First-principles data

Within HSE12, Mg2TiO4 (Imma, no. 74) (under 4 GPa) is found to have a computed band gap of 5.7 eV.
Within M06-SX, ordered PdSe0.5S1.5 (P2_1, no. 4) (biaxially strained by -0.8% in the (001) plane) is found to have a computed band gap of 1.4 eV.
Within hybrid DFT (HSE06), SnGe6Si (Amm2) is found to have a computed band gap of 0.2 eV.
La2Zn17 (R-3m, no. 166) was studied in HSE12s, where its computed band gap equals 0.0 eV.
Ba2UNiO6 (Fm-3m, no. 225) was studied in PBEsol+SOC, where its computed band gap equals 0.7 eV.
HfWSe4 (P2/m, no. 10) (biaxially strained by +2.25% in the (001) plane) was studied in r2SCAN+rVV10, where its computed band gap equals 0.0 eV.
Within hybrid DFT (HSE06), MgAg2SiTeSe3 (Cm, no. 8) (Cm chemical order, 67% hetero-pairs) is found to have a computed band gap of 1.6 eV.
Within r2SCAN+D3(BJ)+SOC, Na5NpO6 (C2/m, no. 12) (biaxially strained by +0.75% in the (100) plane) is found to have a computed band gap of 1.2 eV.
Ta5W (P-3m1, no. 164) was studied in BEEF-vdW, where its computed band gap equals 0.0 eV.
CaSnO3 (R-3, no. 148) ([0001], [1-100] shear strain component = +0.75%) was studied in LMBJ, where its computed band gap equals 5.3 eV. Experiment gives unstrained CaSnO3 (R-3) a band gap of 4.4 eV (powder, optical absorption).
ordered In0.6Al0.3Ga0.1P (Pm, no. 6) (biaxially strained by -1.5% in the (100) plane) was studied in r2SCANh, where its computed band gap equals 2.0 eV.
Within hybrid DFT (HSE06), BaHg2 (Imma, no. 74) is found to have a computed band gap of 0.0 eV.
Nb6Au7 (R-3m, no. 166) (fixed Nb6Ni7 cell) was studied in hybrid DFT (HSE06), where its computed band gap equals 0.0 eV.
Within DFT (r2SCAN), Pt3Pd2In (Fddd, no. 70) (under 2.5 GPa) is found to have a computed band gap of 0.0 eV.
PtInSi (P4/nmm, no. 129) (uniaxial [110] strain of +1.5%, laterally clamped) was studied in DFT (r2SCAN), where its computed band gap equals 0.0 eV.
Mg2LaTaO6 (R3, no. 146) was studied in hybrid DFT (HSE06), where its computed band gap equals 5.9 eV.